Calculated properties

According to HSE06, GdFe2 [Fd-3m, No. 227] (remark: not the ground state) has a calculated band gap of 0.00 eV.

According to GW (G₀W₀@PBE), GaTaO4 (gallium orthotantalate) [Cmmm, No. 65] has a calculated band gap of 3.46 eV. Experimentally, GaTaO4 (P2/c) has a band gap of 4.61 eV (powder, diffuse reflectance).

At the r2SCAN level, KAl2BiO6 [R3, No. 146] (at 8 GPa) shows a calculated band gap of 0.71 eV.

At the HISS level, Ag6Al [C2/m, No. 12] shows a calculated band gap of 0.00 eV.

At the HSE12s+SOC level, Sr3InO [Pm-3m, No. 221] (on the lattice of Ba3InO) shows a calculated band gap of 0.00 eV.

According to HSE06, Si (elemental silicon) [C2/m, No. 12] has a calculated band gap of 0.83 eV. Measurements on Si (phase not stated) find a band gap of 1.1 eV (indirect, bulk).

At the HSE06 level, ZnGa2GeN4 [Pmm2, No. 25] (on the lattice of ZnGa2SnN4) shows a calculated band gap of 1.30 eV. Experiment gives unstrained ZnGa2GeN4 (alloy, P63mc) a band gap of 3.02 eV.

According to LDA, L12 MnNi3 [Pm-3m] (+1% uniaxial strain along [001]) has a calculated band gap of 0.00 eV. In the lab, unstrained MnNi3 (ordered fcc, Pm-3m) shows a band gap of 0 eV (metallic, no gap).

According to HSE06+D3(BJ), TaHfMoS6 [P3m1, No. 156] has a calculated band gap of 0.00 eV.

According to HSE06, CsAuCaTe2 [Cmme] has a calculated band gap of 2.64 eV.

According to HSE06, Zn2TiO4 (dizinc titanate) [C2/m, No. 12] (on the lattice of Zn2HfO4) has a calculated band gap of 3.82 eV. Experiment gives unstrained Zn2TiO4 (cubic inverse spinel, Fd-3m) an optical gap of 3.44 eV (direct Tauc plot, phase assigned within multiphase powder, diffuse reflectance Tauc plot).

According to MS-PBEl, Ta3NbRe2 [P4/mmm, No. 123] has a calculated band gap of 0.00 eV.

According to DD-RSH-CAM, Th4N4Cl3F [Cm, No. 8] has a calculated band gap of 3.98 eV.

At the r2SCAN+rVV10 level, Ba2NiHg [R3m, No. 160] shows a calculated band gap of 0.00 eV.

According to HSE06, GaP [Fm-3m] (on the lattice of InP) has a calculated band gap of 0.00 eV. Measurements on unstrained GaP (zinc blende, F-43m) find a band gap of 2.26 eV (indirect).

According to r2SCAN, CoPS (cobalt phosphosulphide) [Pmn2_1, No. 31] (-2% uniaxial strain along [100]) has a calculated band gap of 0.21 eV. Experimentally, unstrained CoPS (pyrite-type derivative, tetragonal) has a band gap of 0.4 eV (298 K).

At the WC level, LaCuTe2 [P-42_1m, No. 113] shows a calculated band gap of 0.89 eV.

At the GW (G₀W₀@HSE06) level, ScRbO2 [R-3m, No. 166] shows a calculated band gap of 2.88 eV.

According to PBEsol, In2Al3N2Sb3 [R3m, No. 160] has a calculated band gap of 0.00 eV.

At the r2SCAN+rVV10+SOC level, SrCdZn2Sn [Imm2, No. 44] shows a calculated band gap of 0.00 eV.

At the rSCAN level, trigonal BaSi2 [P-3m1] (-2.4% uniaxial strain along [0001]) shows a calculated band gap of 0.00 eV. Experimentally, unstrained BaSi2 (phase not stated) has a band gap of 1.3 eV (indirect, approximate).

According to HSE06, cubic RbBH4 [F-43m] has a calculated band gap of 7.37 eV.

At the HSEsol level, Ti4Zn [I4/mmm, No. 139] (-2.4% biaxial strain in the (100) plane) shows a calculated band gap of 0.00 eV.

At the HSE06 level, GePb4C [Cm, No. 8] shows a calculated band gap of 0.00 eV.

According to LDA, trigonal elemental selenium has a calculated band gap of 1.17 eV. Measurements on it find a band gap of 1.85 eV.

According to HSE06, Ga3InN3As [P3m1, No. 156] has a calculated band gap of 0.00 eV.

According to PBEsol, LaScPt2 [Amm2] has a calculated band gap of 0.00 eV.

According to HSE06, Ga2B2P3Sb [R3m, No. 160] has a calculated band gap of 1.26 eV.

According to SCAN, InSb (indium monoantimonide) (+1.2% uniaxial strain along [110]) has a calculated band gap of 0.00 eV. Experiment gives unstrained InSb (sphalerite, F-43m) a band gap of 0.18 eV (at Γ).

At the PBEsol level, CsAgTe [P-6m2, No. 187] shows a calculated band gap of 0.47 eV.

According to LDA+SOC, Cd2GeSiAs4 [I-4, No. 82] (at 3 GPa) has a calculated band gap of 0.15 eV.

At the DD-r2SCANH+SOC level, HgZn4Te5 [R3m] (at 2 GPa) shows a calculated band gap of 1.30 eV.